Crystal	Space group	Case	Method	Remark	Result	experiment
beta-gallium telluride	-	-	rVV10	without LO-TO splitting	maximum zone-center phonon frequency (no LO-TO splitting) 263 1/cm	GaTe (P63/mmc): highest zone-centre phonon 287.1 cm⁻¹ (film, micro-Raman)
Hf4ZnC2P	P-6m2	-	GGA-PBEsol	-	enthalpy of formation -0.86 eV per atom	-
potassium hexafluorotantalate	P42/mcm, tetragonal	lattice parameters set to AgTaF6 values	evGW0@PBEsol	-	computed bandgap 11.65 eV	-
Mg2Sc3TiC2Sn2	Fmmm	-	HSE	-	volume 17.3 Å³/atom	-
Cr-Tl compound Cr2Tl	I4/mmm, tetragonal	-	optB86b-vdW	-	electronic density of states near the Fermi level (within about 0.2 eV) 0.935 states/eV per atom; mean Fermi speed 2.973 10⁵ m/s	-
Ru-Pt-Ga compound RuPtGa2	Fm-3m, cubic	-	GGA-PBEsol	-	ρ(300 K) 13.0 uOhm cm	-
Hf-Nb-Rh-Zn compound Hf2NbRh6Zn3	Immm, orthorhombic	-0.75% [010] uniaxial strain	PBEsol+DMFT	-	computed bandgap 0.00 eV	-
SrPtTeO6	P312, trigonal	under biaxial strain of -3% in the (0001) plane	r2SCAN+D3(BJ)	without LO-TO splitting	maximum zone-center phonon frequency (no LO-TO splitting) 697 1/cm	-
LaYTl2Te3S	Pm, monoclinic	-	GGA-PBEsol	-	directionally averaged hole effective mass (harmonic mean) 0.303 m₀; shear modulus (VRH average) 18.18 GPa; polycrystalline Young's modulus (Hill) 45.10 GPa; ω_max(Γ) of the simulation cell 216.0 1/cm; ΔH_mix relative to LaYTl2S4 (P2/m) and LaYTl2Te4 (P2/m) 19.28 meV per atom; VRH Poisson's ratio 0.241	-
cesium silver silicide CsAgSi2	P42/mmc, tetragonal	-	vdW-DF2	-	enthalpy of formation 0.32 eV per atom	-
ZrMoSe3Te	P3m1, trigonal	+3% [1-100]/[0001] shear strain	r2SCAN+rVV10	-	electronic density of states near the Fermi level (within about 0.2 eV) 0.332 states/eV per atom; E_strained − E_unstrained 0.621 meV per atom; shearing stress 0.276 GPa	-
Li-Ca-Ru-Ga compound LiCaRuGa3	R3m, rhombohedral	-	optB88-vdW	-	electronic density of states near the Fermi level (within about 0.4 eV) 0.523 states/eV per atom	-
CsRbSbF5	Amm2	+1.6% biaxial strain in the (100) plane	r²SCAN	without LO-TO splitting	maximum zone-center phonon frequency (no LO-TO splitting) 536 1/cm	-
ordered Ca2Ta0.5Nb0.5N3	C2, monoclinic	-	GGA-PBEsol	-	static k value 43.2	-
MgCu5	Cmmm	-	r²SCAN	without LO-TO splitting	maximum zone-center phonon frequency (no LO-TO splitting) 314 1/cm	-
Ti-W-Pd compound Ti2WPd	P4/mmm, tetragonal	-	DFT-LDA	-	electronic density of states near the Fermi level (within about 0.2 eV) 0.681 states/eV per atom; mean Fermi speed 3.624 10⁵ m/s	-
B4PAsSb2	R3m, rhombohedral	-0.5% [11-20] uniaxial strain	r²SCAN	without LO-TO splitting	maximum zone-center phonon frequency (no LO-TO splitting) 761 1/cm	-
TiMo2Pt2Al3	P4mm	-	r²SCAN	-	crystallographic density Dx 9.773 g/cm^3; mean nearest-neighbour distance 2.672 Å; a 3.238 Å; c-axis length 11.52 Å; mean distance d_avg of the 14 nearest atoms from the Mo site 2.866 Å	-
dititanium carbide	P-3m1, trigonal	-	r²SCAN	without LO-TO splitting	maximum zone-center phonon frequency (no LO-TO splitting) 619 1/cm	-
InAl4N2As3	I-4m2, tetragonal	-	GGA-PBEsol	-	volume 17.6 Å³/atom	-
ordered Mg0.5Cd0.25Zn0.25Te0.25Se0.75	Pmm2, orthorhombic	-	vdW-DF3-opt1	-	ΔH_mix relative to Mg2CdZnTe4 (Pmm2) and Mg2CdZnSe4 (Pmm2) 6.579 meV per atom	-
La2Rh4NiPdB2	I4/mmm	-1.5% uniaxial strain along [001]	r²SCAN	without LO-TO splitting	maximum zone-center phonon frequency (no LO-TO splitting) 606 1/cm	-
cobalt disilicide	I4/mcm, tetragonal	-	optB88-vdW	-	volume 12.3 Å³/atom	CoSi2 (Fm-3m): volume 12.87 Å³/atom (diffraction)
Pb4O2SBr2	C2/m, monoclinic	-	GGA-PBEsol	-	K0 31 GPa	-